Computed values

Crystal & Space group & Case & Method & Volume [Å³ per atom] & observed \\
\hline
ZB InP & - & - & PBE & 27 & volume 25.41 Å³/atom (diffraction) \\
Bi$_{2}$CuNi$_{3}$ & P$\bar{6}$m2, no. 187 & - & r2SCAN & 16 & - \\
Y$_{4}$SiO$_{8}$ & C2/m, no. 12 & at p = 1.5 GPa & r2SCAN & 14 & - \\
Sn$_{8}$HgAu & C222, no. 21 & +0.8% [100] uniaxial strain & vdW-DF2 & 32 & - \\
ordered Zn$_{0.75}$Hg$_{0.25}$Se & Pm, no. 6 & (010) biaxial strain, ε = -1.5% & PBEsol & 24 & - \\
Al$_{2}$YGe$_{2}$ & P$\bar{3}$m1, no. 164 & - & LDA & 20 & volume 20.52 Å³/atom (diffraction) \\
Al$_{4}$As$_{3}$Bi & P3m1, no. 156 & - & PBE+D3 & 25 & - \\
beta-Si$_{3}$N$_{4}$ & P6$_{3}$/m, no. 176 & - & GFN1-xTB (tight binding) & 11 & volume 10.39 Å³/atom (200 K, diffraction) \\
Ga$_{3}$AsP$_{2}$O$_{12}$ & C2, no. 5 & (001) biaxial strain, ε = +0.8% & PBEsol & 13 & - \\
zincblende BiGa & - & - & PBEsol+SOC & 32 & - \\
L21 SnNi$_{2}$Ti & - & - & rev-vdW-DF2 & 14 & volume 14.11 Å³/atom (diffraction) \\
AlTi & R$\bar{3}$m, no. 166 & - & r2SCAN & 17 & - \\
Nb$_{5}$VN$_{6}$ & P$\bar{6}$m2, no. 187 & (11$\bar{2}$0) biaxial strain, ε = -1% & PBE & 10 & - \\
ordered Ge$_{0.5}$Si$_{2.5}$N$_{4}$ & I$\bar{4}$, no. 82 & (001) biaxial strain, ε = +3% & GFN1-xTB (tight binding) & 11 & - \\
zincblende FeN & - & - & PBE & 10 & volume 9.99 Å³/atom (diffraction) \\
Ti$_{4}$LaSr$_{2}$NaO$_{12}$ & P$\bar{4}$2m, no. 111 & (001) biaxial strain, ε = -0.8% & PBE & 12 & - \\